First-principles data

Q: What does DFT-LDA give for PbSnBr2I2 in R3m?
A: The hole conductivity effective mass (directional harmonic mean) is 0.545 m_0.

Q: What does DFT-LDA give for BiSbSTe2 in R3m?
A: The mean atomic volume is 28.7 Å³/atom.

Q: What does B3LYP give for ZrSi3O8 in Cmmm?
A: The computed lowest direct bandgap is 5.117 eV.

Task: estimate the DFT-LDA result for PbCaSn2O6 in P4/mmm.
Answer: computed lowest direct bandgap 2.877 eV

Q: What does SCAN give for TiTa in R-3m (remark: doubtful: it includes the strain energy of another functional's geometry)?
A: The E_form is 0.15 eV/atom.

Task: estimate the LAK result for CoHg5O6 in P3m1.
Answer: density of states within about 0.4 eV of the Fermi energy 0.196 states/eV per atom, degree of spin polarisation around E_F -69.18 % and largest local spin magnetic moment μ_spin 2.740 Bohr magnetons

Q: What does SevenNet-0 (machine-learned potential) give for Cd2GeSiN4 in Pc?
A: The wavenumber of the lowest-lying optical phonon at the Brillouin zone centre (negative if imaginary) is 86.04 cm⁻¹.

Task: estimate the r2SCAN+rVV10 result for Ni3Au3Sn2 in P-6m2.
Answer: density of states within about 0.2 eV of the Fermi energy 0.546 states/eV per atom

Task: estimate the PBEsol+SOC result for PdPt2NiSi4 in Pm (at a pressure of 2 GPa).
Answer: density of states within about 0.2 eV of the Fermi energy 0.282 states/eV per atom

Q: What does r²SCAN give for BaSrHfSnO6 in Pmmm (under uniaxial strain of +1.6% in the [010] direction, other dimensions fixed)?
A: The energy difference ΔE with respect to the unstrained lattice is 3.343 meV atom⁻¹ and the σ (uniaxial, tension positive) is 4.696 GPa.

Measurements on MgTe (P63mc) find a volume of 32.42 Å³/atom (diffraction).
Task: estimate the GGA-PBE result for MgTe in P6422.
Answer: mean atomic volume 30.4 Å³/atom

Task: estimate the EAM (force field) result for CoPt2Ni in Pmm2 (remark: without LO-TO splitting).
Answer: highest phonon wavenumber at q = 0 (without LO–TO splitting) 252 cm⁻¹

Task: estimate the rVV10 result for Mo2SSeTe2 in Cm.
Answer: computed lowest direct bandgap 0.768 eV

Task: estimate the GGA-PBE result for ordered NiSe0.25Te0.75 in P-6m2.
Answer: mean atomic volume 17.8 Å³/atom

Q: What does GGA-PBE give for Ge7Si in P3m1?
A: The mean atomic volume is 23.3 Å³/atom.

Task: estimate the GGA-PBEsol result for Y2ScAlO6 in I4/m.
Answer: electron effective mass m* 0.81 m_0

Task: estimate the RPBE result for ordered Si0.5Ge0.5O2 in P21 (-3% equibiaxial strain in (001)).
Answer: electron effective mass m* 0.56 m_0

Task: estimate the MACE-MPA-0 (machine-learned potential) result for MnFe2CuGe2 in P3m1.
Answer: mean atomic volume 12.8 Å³/atom

Q: What does GGA-PBEsol give for SrCaCu2Se4 in P4/mmm?
A: The density of states within about 0.2 eV of the Fermi energy is 0.315 states/eV per atom.

Q: What does GGA-PBE give for Ta3VO10 in Pm?
A: The mean bond length between the V site and its 6 nearest neighbours is 1.952 Å.

Task: estimate the GGA-PBEsol result for Hf3Si3N8 in C2.
Answer: mean atomic volume 11.6 Å³/atom

Q: What does BLYP give for Ti2NbN3 in P-3m1 (+0.75% uniaxial strain along [0001])?
A: The mean atomic volume is 10.4 Å³/atom.

Task: estimate the MACE-MPA-0 (machine-learned potential) result for Fe8PtNi3 in P-3m1 (+0.75% uniaxial strain along [0001]).
Answer: energy difference ΔE with respect to the unstrained lattice 0.495 meV atom⁻¹ and σ (uniaxial, tension positive) 1.697 GPa

Experiment gives Cs2PtC2 (P-3m1) a volume of 28.71 Å³/atom (diffraction).
Task: estimate the MS2 result for Cs2PtC2 in P-3m1.
Answer: mean atomic volume 29.1 Å³/atom

Q: What does r²SCAN give for a sheet of HfSnS2Se2 (+1.5% uniaxial strain in its plane, at right angles to a shortest lattice vector)?
A: The computed energy band gap is 0.00 eV.

Task: estimate the LAK result for Ag2Bi2S3Te3 in Cm (remark: doubtful: it includes the strain energy of another functional's geometry).
Answer: E_form -0.07 eV/atom

Task: estimate the r²SCAN result for CoCuAl2 in Cmme.
Answer: density of states within about 0.2 eV of the Fermi energy 0.104 states/eV per atom

In experiments on unstrained Y2O3 (Ia-3), the band gap is 5.6 eV (approximate value).
Q: What does PBE0@PBE give for Y2O3 in R-3c (constrained to the In2O3 lattice)?
A: The computed energy band gap is 7.19 eV.

Task: estimate the GGA-PBE result for zinc blende AlP in F-43m (ε_[110] = +1.2%, uniaxial).
Answer: mean atomic volume 21.0 Å³/atom

Q: What does r²SCAN give for Ni3Cu3Sb2 in Pmm2?
A: The D_calc is 9.471 g/cm³, the mean distance to the closest neighbouring atom is 2.594 Å, the lattice parameter a is 4.238 Å, the lattice parameter b is 5.406 Å, the unit cell dimension c is 4.670 Å and the mean bond length between the Sb site and its 12 nearest neighbours is 2.677 Å.

Task: estimate the r²SCAN result for InScO3 in C2/m (constrained to the InGaO3 lattice).
Answer: electron effective mass m* 0.46 m_0

Q: What does GGA-PBEsol give for RuCu2Co2 in I4/mmm?
A: The mean atomic volume is 11.5 Å³/atom.